First-principles data

| Compound | Symmetry | System | observed | Theory | Remark | Result |
|---|---|---|---|---|---|---|
| MgHgO₂ | No. 15 | (001)-oriented surface, 8.0 Å thick film | - | MACE-MPA-0 (machine-learned potential) | - | surface energy σ 0.28 J m⁻² |
| ScCu₆O₈ | No. 225 | neutral V_Cu center, 30-atom supercell | - | PBEsol+DMFT | - | largest screened d-shell local moment in the paramagnetic phase 0.551 Bohr magnetons; largest equal-time local magnetic moment of any d shell 0.902 Bohr magnetons |
| MgSn₃O₄ | No. 107 | sheet, number of layers: 2 | - | DFT-r2SCAN | doubtful | work function φ 2.35 eV |
| fluorite-type PtSn₂ | - | - | volume = 22.25 Å³/atom (diffraction) | DFT-PBEsol | - | V/N 22.4 Å3/atom |
| Ba₂Pt₄AsP | No. 22 | - | - | DFT-HSE06 | - | V/N 27.0 Å3/atom |
| Ba₃In₂O₅Se | No. 123 | Bi_Se center, 1 in every 4 substituted | - | DFT (LDA) | doubtful | total spin magnetic moment of the cell 0.228 Bohr magnetons |
| R-Nb₂O₅ | - | (010)-oriented surface, 7.6 Å thick film | - | DFT-HSE06 | - | surface energy σ 0.69 J m⁻² |
| In₅Ga₃P₈ | No. 1 | Pb_In center (site 1 of 5), 1 in every 10 substituted | - | DFT-HSE06 | - | substitution energy E_sub 1.96 eV |
| Ti₃Cu₂ | No. 139 | - | - | PET-MAD-S 1.6 (machine-learned potential) | - | formation energy from the elements -0.09 eV per atom |
| CaZr₄Zn₅ | No. 123 | (101)-oriented surface, 9.9 Å thick film | - | r2SCAN+D3(BJ) | - | work function φ 3.69 eV |
| WMoRu₄Ir₂ | No. 38 | neutral Mo_Ir center, 32-atom cell, μi = μi(pure element) | - | DFT-HSE06 | doubtful: it includes the strain energy of another functional's geometry | formation energy E_f 1.59 eV |
| LaNi₂Al₅ | No. 71 | (010)-oriented surface, 17.5 Å thick film | - | DFT-HSE06 | doubtful: it includes the strain energy of another functional's geometry | surface energy σ 1.70 J m⁻² |
| Y₃NiIn₂Ga₃ | No. 189 | (101̄0)-oriented surface, 12.3 Å thick film | - | r2SCAN+rVV10 | - | calculated band gap 0.00 eV |
| Zr2VSe6 | R-3 | sheet, 1 layer | - | BEEF-vdW | - | N(E) within ~0.2 eV of EF 0.559 states/eV per atom; degree of spin polarisation around EF 86.43 %; largest on-site spin moment 1.269 Bohr magnetons |
| TaW7 | P-4m2 | neutral W vacancy (site 1 of 3), 32-atom cell | - | r2SCAN+SOC | - | N(E) within ~0.4 eV of EF 0.574 states/eV per atom |
| NiTeO₄ | No. 74 | neutral V_Ni center, 24-atom supercell | - | DFT-r2SCAN | not the ground state | total spin magnetic moment of the cell 4 Bohr magnetons; largest on-site spin moment 1.665 Bohr magnetons |
| Co₈Au | No. 139 | (001)-oriented surface, 7.1 Å thick film | - | HISS | doubtful: the cells may be in different spin or electronic states, so their differences needn't come from the stated change | magnetic moment 1.70 μ_B/atom |
| YNiF₅ | No. 15 | (100)-oriented surface, 8.1 Å thick film | - | r2SCAN+rVV10 | not the ground state | largest on-site spin moment 1.738 Bohr magnetons |
| Al₃PO₇ | No. 160 | neutral V_O center (3-fold site), 33-atom cell, μi = μi(pure element) | - | DFT (LDA) | - | formation energy E_f 7.57 eV |
| CuC4NH3I | P-1 | Au substituting for Cu, 1 in 4 | - | HSE06+D3(BJ) | doubtful: it includes the strain energy of another functional's geometry | substitution energy E_sub 0.98 eV |
| Bi2AsTe | R-3m | (10-10) surface, 5.2 Å film | - | DFT-r2SCAN | - | average nearest-neighbor distance ⟨dNN⟩ 2.820 Å; film thickness (nucleus to nucleus) 3.272 Å; shortest interatomic contact 2.707 Å |
| Pb₃Zn₂S₂Te₃ | No. 8 | (010)-oriented surface, 6.1 Å thick film | - | DFT-PBEsol | - | surface energy σ 0.38 J m⁻² |
| Ge₇SiC₄ | No. 156 | neutral V_Ge center (site 2 of 7), 36-atom supercell | - | DFT-r2SCAN | - | maximum host-atom displacement Δr_max 0.466 Å |
| BaCaN₄ | No. 5 | neutral V_Ca center, 24-atom supercell | - | r2SCAN+SOC | - | N(E) within ~0.4 eV of EF 0.460 states/eV per atom |
| MoIr₅RhGa | No. 47 | - | - | DFT-r2SCAN | - | average nearest-neighbor distance around Ir (CN = 12) 2.720 Å |
| Cd₂In₃AlO₈ | No. 166 | Sn_In center, 1 in every 6 substituted | - | DFT-PBEsol | - | substitution energy E_sub 0.13 eV |
| CuGaGe | No. 216 | (110)-oriented surface, 10.2 Å thick film | - | DFT-PBEsol | - | surface energy σ 0.95 J m⁻² |
| Mg₇TiH₁₆ | No. 225 | neutral Tiᵢ center, 24-atom supercell | - | DFT-PBEsol | - | N(E) within ~0.4 eV of EF 0.152 states/eV per atom; total spin magnetic moment of the cell 0.000 Bohr magnetons; largest on-site spin moment 0.000 Bohr magnetons |
| SrPdBi₂O₆ | No. 146 | Te_Bi center (site 2 of 2), 1 in every 8 substituted | - | SCAN+rVV10 | doubtful: it includes the strain energy of another functional's geometry | substitution energy E_sub 0.97 eV |
| SnGe₃Si | No. 1 | neutral V_Ge center (next to 1 Si and 3 Sn), 30-atom cell, μi = μi(pure element) | - | DFT-r2SCAN | - | formation energy E_f 1.46 eV |
| TaRuRh2 | Cmcm | - | - | DFT-PBEsol | - | N(E) within ~0.4 eV of EF 0.840 states/eV per atom; formation energy referenced to the P63/mmc phases of TaRh₃ and TaRu₃ -4.410 meV/atom |
| CaPt3B | P-6m2 | neutral Pt vacancy, 30-atom cell | - | mTASK | - | N(E) within ~0.4 eV of EF 0.202 states/eV per atom |